{"formula": "MoSSe", "sg": "P-6m2", "xc": "SevenNet-0+D3(BJ) (machine-learned potential)", "remark": "without LO-TO splitting", "ω_max(Γ) [cm^-1]": 436, "experiment": "MoSSe (Janus 2H-type monolayer, P3m1): highest zone-centre phonon 444 cm⁻¹ (monolayer, 10 K, Raman)"}
{"formula": "Au-Co-Sn compound Au2CoSn", "sg": "Fm-3m", "xc": "MACE-MPA-0 (machine-learned potential)", "remark": "without LO-TO splitting", "ω_max(Γ) [cm^-1]": 122}
{"formula": "Hg2Zn2S3Se", "sg": "P3m1", "case": "at the lattice parameters of Cd2Zn2S3Se", "xc": "SevenNet-0 (machine-learned potential)", "remark": "without LO-TO splitting", "ω_max(Γ) [cm^-1]": 302}
{"formula": "Sn5Ge5Si2", "sg": "Cm", "xc": "PET-OMat-S (machine-learned potential)", "remark": "without LO-TO splitting", "ω_max(Γ) [cm^-1]": 373}